Computed values

Calculations on trigonal V₂Ru₃In (P3̄m1) with DFT (r2SCAN) yield an average volume per atom of 14.4 Å³/atom.

Calculations on trigonal SrZn₂P₂ (P3̄m1) with hybrid DFT (HSE06) yield an average volume per atom of 20.7 Å³/atom.

Calculations on the cubic Ni₃ZnC (111) surface (Pm3̄m) (spin-paired calculation) with DFT (r2SCAN) yield a specific surface energy of 2.02 J/m^2.

With r2SCAN+rVV10, we obtain for orthorhombic TiSnO₄ (Cmmm) a heat of formation of -2.65 eV/atom.

With DFT (r2SCAN), we obtain for Zr5C3Sb2 (R-3m) an average volume per atom of 17.0 Å³/atom.

With the study of adsorption in HSE06 (starting from r2SCAN's structures), we obtain for the (110) surface of Hf2RuOs (Fm-3m) a HSE06 ΔE_ads(H) of -1.346 eV.

Calculations on the (110) surface of MgRhIn4 (I4/mcm) with DFT (r2SCAN) (remark: on the first side of (110), next to Rh) yield a dissociative adsorption barrier of gas-phase CH₄ (r2SCAN) of 1.25 eV and a r2SCAN transition-state energy for CH₄ dissociation of 1.25 eV.

Calculations on monoclinic Mg₂CdTe₃ (Cc) with the study of doping limits (r2SCAN, against HSE06's band edges) yield an n-type doping limit below the conduction band minimum of 0.087 eV and a p-type dopability limit above the valence band edge of 0.16 eV.

Calculations on the cubic DyTl₃ (211) surface (Pm3̄m) with DFT (r2SCAN) yield an electron work function of 3.72 eV.

With DFT (r2SCAN), we obtain for orthorhombic ScNi₃B₂ (Imma) a modulus of elasticity in shear of 122 GPa and a modulus of elasticity of 310 GPa.

Experimentally, SnSe2 (P-3m1) has a formation enthalpy of -125 kJ/mol (298 K). With r2SCAN+rVV10, we obtain for 1T-stannic selenide a heat of formation of -0.44 eV/atom.

With DFT (r2SCAN), we obtain for the (211) surface of HfTi2O6 (P42/mnm) a specific surface energy of 0.98 J/m^2.

With DFT (r2SCAN), we obtain for the α-trigermanium tetranitride (0001) surface a specific surface energy of 2.11 J/m^2.

With derived from HSE06, and from the study of doping limits (r2SCAN+rVV10, against HSE06's band edges), we obtain for rhombohedral GaGeSe (R3̄m) an energy span from the hole-doping limit to the electron-doping limit of 2.05 eV.

Calculations on the tetragonal MgSnP₂ (103) surface (I4̄2d) with DFT (r2SCAN) yield a specific surface energy of 0.86 J/m^2.

Calculations on the tetragonal Ti₂Cu (110) surface (I4/mmm) with DFT (r2SCAN) yield an electron work function of 4.01 eV.

Calculations on monoclinic TlSbCl₄ (P2₁/c) with hybrid DFT (HSE06) yield a calculated E_g^dir of 4.19 eV.

Calculations on orthorhombic dicalcium germanate (Ca₂GeO₄) (Pbam) with hybrid DFT (HSE06) yield a heat of formation of -2.50 eV/atom.

Calculations on the (111) surface of GeSi7 (P-43m) with DFT (r2SCAN) (remark: may be polar) yield a specific surface energy of 1.62 J/m^2.

With hybrid DFT (HSE06), we obtain for monoclinic Li₂₃AgNb₈O₃₂ (Cm) a calculated bandgap of 4.19 eV.

With DFT (r2SCAN), we obtain for the cubic Fe₃CuN (211) surface (Pm3̄m) a specific surface energy of 1.95 J/m^2.

Calculations on the (102) surface of HfCuSiAs (P4/nmm) with DFT (r2SCAN) yield a specific surface energy of 1.36 J/m^2.

Experimentally, Rb6Si2O7 (P21/c) has a volume of 18.53 Å³/atom (diffraction). Calculations on Rb6Si2O7 (P21/c) with DFT (r2SCAN) yield an average volume per atom of 19.1 Å³/atom.

Calculations on the (110) facet of realgar (arsenic monosulfide) (P2₁/c) with r2SCAN+rVV10 yield a specific surface energy of 0.18 J/m^2.